Calculations on ordered In0.25Al0.75Te (P63mc) with r²SCAN yield an E_f of -0.5 eV per atom.
With r2SCAN+U, we obtain for double perovskite strontium copper tellurate a magnetization M of 0.0 μB per atom.
Calculations on aluminum titanium oxide (Al4TiO8) (C2/m) with r²SCAN yield a shear modulus G of 104 GPa and a modulus of elasticity in tension of 263 GPa.
Calculations on zinc beryllium oxide (Zn3BeO4) (I-42m) (temperature: 300) with PBEsol yield a phonon contribution to the thermal conductivity along c at 300 K (Peierls–Boltzmann equation, GGA-PBEsol) of 20.48 W/(m K).
With r2SCAN with spin-orbit coupling, we obtain for Lu2SiI2 (R-3m) an E_inv (r2SCAN, negative for inverted bands) of 0.73 eV.
Calculations on double perovskite tricalcium tungstate with r²SCAN (remark: without LO-TO splitting) yield a highest optical phonon frequency at Γ of 812 cm-1. When Ca3WO6 (P21/c) is measured, the highest zone-centre phonon is 811 cm⁻¹ (powder, Raman).
With Eliashberg theory (on r2SCAN's linear response, with PBEsol's spin-orbit correction), we obtain for hafnium germanide (Hf2Ge) (I4/mcm) a Sommerfeld constant from r2SCAN with any spin-orbit coupling correction included of 3.96 mJ/(mol K²), a superconducting transition temperature from anisotropic Eliashberg theory in r2SCAN, including any correction for spin-orbit coupling of 0.0 K, an electron-phonon coupling constant λ of 0.29, an isotropic Migdal–Eliashberg critical temperature of 0.0 K, a λep⟨(ħω)²⟩ in r²SCAN, including any correction for spin–orbit coupling of 76 meV² and a logarithmic moment ω_log of the Eliashberg spectral function at the r2SCAN level, after any spin-orbit correction of 14.4 meV.
Calculations on Sc6Sb5Se (C2/m) with r²SCAN yield a shear modulus G of 44 GPa and a modulus of elasticity in tension of 110 GPa.
Calculations on CuAlSeS (Cc) (temperature: 600, bands: hse06, carriers: holes, doping: 19) with phonons at Γ and the response to a field (r2SCAN) yield a low-frequency dielectric constant used as input to AMSET of 8.4 and a ħω_po of 46 meV.
Calculations on lithium niobium boride (LiNb2B6) (P6/mmm) with r2SCAN+rVV10 yield a spin polarization P of the electric current (P < 0 for minority spin) of 0.00 %, an rms electron velocity at the Fermi level of 6.01 10⁵ m/s, a smallest principal plasma frequency of 3.98 eV, a ρλ figure of merit of 14.1 10⁻¹⁶ Ω m², a resistivity–mean free path product along the most favorable axis of 12.7 10⁻¹⁶ Ω m² and a resistivity–mean free path product along the least favorable axis of 18.0 10⁻¹⁶ Ω m².
Calculations on half-Heusler VRuSb with r2SCAN+rVV10 yield a magnetization M of 0.0 μB per atom.
With r2SCAN+U, we obtain for NiHfBr6 (R3) an E_f of -1.3 eV per atom.
Calculations on the tetravanadium heptoxide(112) surface (P-1) with r²SCAN yield a work function of 4.9 eV.
Calculations on the intermetallic Nb2MnFe3(10-11) surface (P63/mmc) with r²SCAN yield a specific surface energy of 2.6 J/m2.
With r²SCAN, we obtain for a (10-12)-oriented surface of scandium titanium nitride (ScTi2N3) (P-3m1) a specific surface energy of 1.5 J/m2.
With r2SCAN, from the optical spectrum, we obtain for tetragonal molybdenum disilicide a plasma frequency of the conduction electrons of 2.31 eV.